Lattice constant a: theory against experiment

YRh3C (Pm-3m). In the lab it is 4.126 Å (powder). Calculations give 4.122 Å with PBEsol.

SrGa2 (P6/mmm). In the lab it is 4.348 Å (Guinier powder XRD), 4.344 Å (AlB2 type) and 4.345 Å (AlB2 type). Calculations give 4.369 Å with PBE, 4.297 Å with PBEsol and 4.308 Å with r2SCAN.

skutterudite CoAs3. Measurements give 8.204 Å, 8.204 Å (skutterudite, 298 K, powder X-ray diffraction) and 8.206 Å (skutterudite, 298 K). Calculations give 8.089 Å with LDA, 8.267 Å with PBE, 8.166 Å with PBE0, 8.15 Å with PBEsol and 8.199 Å with r2SCAN.

AuLiF6 (R-3). In the lab it is 5.003 Å (299 K, synchrotron powder XRD) and 4.995 Å. Calculations give 4.963 Å with r2SCAN and 5.014 Å with PBEsol.

lonsdaleite (C) (P63/mmc). In the lab it is 2.518 Å (polycrystal, XRD Rietveld refinement), 2.49 Å (diffraction), 2.52 Å (diffraction) and 2.518 Å (polycrystal, XRD). Calculations give 2.488 Å with LDA, 2.505 Å with r2SCAN, 2.512 Å with PBE, 2.5 Å with PBEsol and 2.495 Å with HSE06.

NdFe12B6 (R-3m). Measurements give 9.586 Å (SrNi12B6 type, 298 K, metastable, impurity phases present), 9.605 Å (SrNi12B6 type, 298 K, metastable, impurity phase present) and 9.61 Å (rhombohedral). Calculations give 9.588 Å with PBE.

Ho5Ni2Sb (I4/mcm). Measurements give 7.579 Å. Calculations give 7.596 Å with PBE.

Heusler ZrCu2Al (Fm-3m). Experiment gives 6.215 Å (Cu2MnAl type) and 6.216 Å. Calculations give 6.203 Å with r2SCAN, 6.252 Å with PBE and 6.175 Å with PBEsol.

PdCu4 (P42/m). Measurements give 5.826 Å (diffraction). Calculations give 5.807 Å with PBEsol and 5.821 Å with r2SCAN.

HoB2 (P6/mmm). Measurements give 3.281 Å (AlB2 type, polycrystal, X-ray diffraction), 3.279 Å (AlB2 type, high-pressure synthesis) and 3.273 Å (AlB2 type). Calculations give 3.278 Å with r2SCAN, 3.227 Å with LDA, 3.274 Å with PBE0, 3.256 Å with PBEsol and 3.263 Å with PBE.

Li5Ga4 (P-3m1). Measurements give 4.375 Å (trigonal, X-ray diffraction). Calculations give 4.318 Å with r2SCAN.

PrBi2O4I (P4/mmm). Measurements give 3.969 Å (diffraction). Calculations give 3.96 Å with PBEsol.

MnSb2O4 (P42/mbc). Measurements give 8.703 Å (PbPb2O4 type). Calculations give 8.875 Å with PBE+U.

hexagonal Cu3P. In the lab it is 6.95 Å (hexagonal). Calculations give 6.909 Å with r2SCAN and 6.854 Å with PBEsol.

Gd3MnAlS7 (P63). Measurements give 9.715 Å. Calculations give 9.791 Å with PBE+U.

C14 TiZn2. Experiment gives 5.064 Å (MgZn2 type (C14), X-ray diffraction) and 5.074 Å (hexagonal). Calculations give 5.07 Å with PBE, 5.023 Å with r2SCAN and 4.982 Å with PBEsol.